First-principles data

[DFT-r2SCAN] HfPd5Al (P4/mmm): volume per atom = 15.9 A^3/atom
[DFT-r2SCAN] cubic Cs2AgPbF6 (No. 225): volume per atom = 19.6 A^3/atom
[r2SCAN+rVV10] rhombohedral Ti2AlN (No. 166): volume per atom = 13.1 A^3/atom
[mBEEF] hexagonal ZrAl2 (No. 191): volume per atom = 17.8 A^3/atom
[PET-OMat-S (machine-learned potential)] trigonal In5GaP5As (No. 156): volume per atom = 26.0 A^3/atom
[DFT-PBEsol] trigonal TiSn3C4 (No. 156): volume per atom = 15.2 A^3/atom
[AM05] monoclinic Cu2HgSiSeTe3 (No. 8), uniaxial strain ε = -1.2% along [100]: volume per atom = 26.7 A^3/atom
[DFT (LDA)] TeO3 (R-3c), -1.6% biaxial strain in the (10-10) plane: volume per atom = 11.1 A^3/atom; vs experiment: unstrained TeO3 (R-3c): volume = 11.35 Å³/atom (diffraction)
[r2SCAN+SOC] CaPtAs2O8 (C2/m), +2% biaxial strain in the (001) plane: volume per atom = 13.3 A^3/atom
[SevenNet-l3i5 (machine-learned potential)] orthorhombic Cr2InB2 (No. 65), uniaxial strain ε = +4.5% along [010]: volume per atom = 11.6 A^3/atom
[rMS-RPBEl] cubic Cr3W5 (No. 229): volume per atom = 14.2 A^3/atom
[DFT-r2SCAN] monoclinic HfZr5Ga3O3 (No. 8): volume per atom = 15.8 A^3/atom